DFT-PBE gives the (11-20) surface plane of SnGe2SeTe2 (P3m1, #156) (4.2 Å slab) an ionisation energy of 4.77 eV.

In experiments on Ag (Fm-3m), the volume is 17.05 Å³/atom (293 K, diffraction). DFT-PBE gives fcc Ag a volume per atom of 18.0 Å^3/atom.

hybrid DFT (HSE06) predicts that the (100) surface plane of Ti2CO2 (I-4m2, #119) (9.8 Å slab) has an ionisation energy of 4.68 eV.

PBEsol+D3 predicts that an atomically thin sheet of BiSbSeTe2 (R3m, #160) (1L) (remark: doubtful: it includes the strain energy of another functional's geometry) has a ΔEf of -0.14 eV per atom.

DFT-PBE predicts that the (11-20) surface of Pb2SSe (R-3m) (4.3 Å film) has an E_vac − E_CBM of 3.14 eV.

HSE06@PBE predicts that the (11-20) surface plane of Mg3HgSTe3 (P3m1, #156) (4.5 Å slab) has an ionisation energy of 6.12 eV.

When MnNiO3 (R-3) is measured, the ordered moment is 2.2 μB (for Mn, neutron diffraction). When MnNiO3 (rhombohedral, R-3) is measured, the band gap is 2.2 eV (nanostructure, UV-visible absorption). hybrid DFT (HSE06) gives ilmenite-type MnNiO3 (R-3, #148) (remark: not the ground state) a theoretical widest gap in the density of states around EF of 2.531 eV, a theoretical gap between the highest occupied and lowest unoccupied levels of 2.531 eV and a largest on-site spin moment of 3.129 μB.

DFT (LDA) predicts that Cd3SeTe2 (P31m) has a ΔEf of -0.41 eV per atom.

In experiments on the (110) surface of GaSb (F-43m), the ionisation energy is 4.79 eV (single crystal, (110) face, 1x1 surface). DFT (LDA) gives the (110) surface plane of GaSb-I (4.4 Å slab) an ionisation energy of 5.05 eV.

DFT-PBEsol predicts that a neutral Cu interstitial in Ce2O3 (P-3m1) (30-atom cell) has a M_tot per cell of 10.99 μB and a largest on-site spin moment of 0.871 μB.

DFT-PBE predicts that the (100) surface plane of Pd4S (P-421c, #114) (10.1 Å slab) has a theoretical band gap of 0.00 eV.

PBE0@PBE gives TaNbO5 (Pm, #6) a theoretical widest gap in the density of states around EF of 4.350 eV and a theoretical gap between the highest occupied and lowest unoccupied levels of 4.350 eV.

hybrid DFT (HSE06) predicts that a V_Ge (q = 0) center in ordered Si0.5Ge0.5 (R-3m, #166) (supercell size: 52 atoms) has a M_tot per cell of 0.002 μB and a largest on-site spin moment of 0.000 μB.

DFT-PBEsol gives the (10-10) surface plane of Au2CuSn3 (P-3m1, #164) (11.1 Å slab) an electronic DOS in a window of about ±0.2 eV centered on the Fermi energy of 0.470 states/eV per atom.

In the lab, TlGaSe2 (monoclinic, C2/c) shows a band gap of 1.95 eV (indirect). HSE06@PBE gives TlGaSe2 (I4/mcm) a theoretical band gap of 1.02 eV.

PET-OMat-S (machine-learned potential) predicts that a Hg_Al center in CsAlO2 (I41/amd, #141) (biaxial ε∥ = -1% on (001), doping level 1/8) has an energy of substitution of 8.98 eV.

DFT (LDA) gives a neutral Cu interstitial in gamma-In2Se3 (P61) (30-atom cell, Se-rich) (remark: doubtful: it includes the strain energy of another functional's geometry) a defect formation energy of 0.38 eV.

DFT-PBE predicts that a sheet of HfVSe4 (C2/m) (1 layer) has an electron work function of 5.46 eV.

DFT-PBEsol predicts that Cd6Te2S3Se (Cm) has a volume per atom of 28.3 Å^3/atom.

DFT-PBEsol gives a Co_Al center in WAlN2 (P3m1, #156) (25% Co substitution) an a-axis length of 2.990 Å, a cell parameter along the c axis of 5.650 Å, an average nearest-neighbor distance at the 4-coordinate dopant site of 1.847 Å and a ΔV/V (per-atom volumes) of -0.894 %.

SevenNet-l3i5 (machine-learned potential) predicts that Mg4SO3 (Pm-3m, #221) (remark: doubtful: the cell and its end members may not have kept one structure) has an enthalpy of mixing ΔH_mix from the Fm-3m end members MgO and MgS of 280.9 meV atom⁻¹.

MACE-MPA-0 (machine-learned potential) predicts that a Ga_Sn center in ordered Si0.5Ge0.375Sn0.125 (P1, #1) (substitution level 1/4) has an energy of substitution of -0.21 eV.

In experiments on ZnTe (F-43m), the electron affinity is 3.5 eV (approximate value). hybrid DFT (HSE06) predicts that the (11-20) surface plane of wurtzite ZnTe (P63mc, #186) (10.9 Å slab) has an E_vac − E_CBM of 3.14 eV.

DFT-PBEsol predicts that the (11-20) surface plane of TlSbPBr (R3m, #160) (4.0 Å slab) has an average nearest-neighbour interatomic distance of 2.688 Å, a film thickness (nucleus to nucleus) of 2.356 Å and a minimum interatomic distance of 2.433 Å.

DFT-PBE gives the (010) surface of CoFe (Cmmm) (12.1 Å film) an electron work function of 4.87 eV.

optB88-vdW gives a V_Au (q = 0) center in blue gold (AuIn2) (supercell size: 24 atoms) an electronic DOS in a window of about ±0.4 eV centered on the Fermi energy of 0.355 states/eV per atom.

Stillinger-Weber (force field) gives Zn6TeS2Se3 (C2, #5) a shear modulus (VRH average) of 33.20 GPa, a Young's modulus (Voigt–Reuss–Hill average) of 87.07 GPa, a maximum zone-centre vibrational frequency of the computational cell of 430.0 cm-1, an enthalpy of mixing ΔH_mix from the P-4m2 end members Zn2SSe and Zn2TeSe of 8.600 meV atom⁻¹, a Poisson's ratio (Hill) of 0.311 and a polycrystalline P-wave velocity of 4.935 km/s.

DFT (LDA) predicts that the (100) surface plane of TiNbGe2 (Cmmm, #65) (7.2 Å slab) has an electron work function of 4.30 eV.

DFT-PBE gives ordered Si0.25Ge0.75O2 (C2, #5) a static k value of 5.2.

PBE+D3(BJ) gives an atomically thin sheet of Sb6SSe2Te6 (Cm, #8) (thickness of 2 layers) (remark: doubtful) an E_vac − E_CBM of 4.04 eV.

DFT-PBE gives the (110) surface plane of Ti2Cd (I4/mmm, #139) (4.1 Å slab) an average nearest-neighbour interatomic distance of 2.773 Å, a film thickness (nucleus to nucleus) of 2.150 Å and a minimum interatomic distance of 2.682 Å.

DFT (LDA) predicts that Sc3InGa2N6 (P3m1, #156) has a CBM effective mass of 0.28 mₑ.